DFT results

1. orthorhombic Sr3SO6 in Cmcm, no. 63, at 2 GPa: HSE06@PBE computed energy band gap 3.5 eV
2. GaSb in Pmmn: LDA computed energy band gap 0.0 eV [experiment: GaSb (zincblende, F-43m): band gap = 0.7 eV (300 K)]
3. rhombohedral PbHgS2 in R-3m, no. 166, at 6 GPa: PBEsol computed energy band gap 0.0 eV
4. orthorhombic TaNbMoSi6 in P2221, no. 17, P2221 order with 0% unlike pairs: LAK computed energy band gap 0.0 eV
5. VAs2 in P6222: WC computed energy band gap 0.0 eV
6. TaWS2Se2, 2D sheet: LDA computed energy band gap 0.0 eV
7. Li2Na3Ag3Se4 in Cm: HSE06@PBE computed energy band gap 1.1 eV
8. brucite-type H2NiO2: r²SCAN+rVV10 computed energy band gap 2.5 eV [experiment: optical gap = 3.7 eV (approximate, p-type, discharged electrode material, optical absorption)]
9. TiSn2S3Se3, 2D sheet, -1% uniaxial strain along a shortest lattice vector: WC computed energy band gap 0.0 eV
10. tetragonal ordered In0.4Al0.6As in I-4m2, no. 119, +2.25% shear strain between [100] and [001]: rVV10 computed energy band gap 0.7 eV
11. trigonal TiSSe in P3m1, no. 156, on the lattice of HfSSe: HSE06 computed energy band gap 0.8 eV
12. trigonal AuSb2GaTe5 in P-3m1, no. 164, +3% shear strain between [0001] and [1-100]: rVV10 computed energy band gap 0.0 eV
13. orthorhombic SnCdO2 in Aem2, no. 39, on the lattice of SnGeO2: LDA computed energy band gap 0.8 eV
14. monoclinic GeSi2N4 in P21/m, no. 11, +1% biaxial strain in the (010) plane: HSE06@PBE computed energy band gap 5.1 eV
15. tetragonal Fe5Rh4Cu in P4/m, no. 83: SCAN computed energy band gap 0.0 eV
16. cinnabar-type HgSe, +3% biaxial strain in the (10-10) plane: GW (G0W0 from PBE) computed energy band gap 1.1 eV [experiment: unstrained HgSe (F-43m): band gap = 0.0 eV (zero-gap material)]
17. Si5Ge3 in P-43m: GW (G0W0 from PBEsol) computed energy band gap 0.9 eV
18. monoclinic Cu2GeSe3 in Cc, no. 9: PBE+D3(BJ) computed energy band gap 0.0 eV [experiment: band gap = 0.81 eV (300 K, optical absorption edge)]
19. trigonal ordered Na0.5Li0.5S in P3m1, no. 156, +1.5% biaxial strain in the (0001) plane: GW (G0W0 from PBE) computed energy band gap 2.8 eV
20. CuBiSCl2 in Cmcm, -2% uniaxial strain along [100]: LDA computed energy band gap 0.6 eV [experiment: unstrained CuBiSCl2 (Cmcm): band gap = 1.44 eV (polycrystal, optical transmission)]
21. trigonal Te in P3121: PBE+D3 (remark: doubtful: so small a gap may close between the k-points) computed energy band gap 0.1 eV [experiment: band gap = 0.33 eV (hexagonal)]
22. orthorhombic ZrHfNbN3 in Imm2, no. 44: rSCAN computed energy band gap 0.0 eV
23. rhombohedral Li2TaNbO6 in R3, no. 146: revPBE computed energy band gap 3.4 eV
24. Mn3AgN in P-4m2, -1.5% biaxial strain in the (001) plane: PBE computed energy band gap 0.0 eV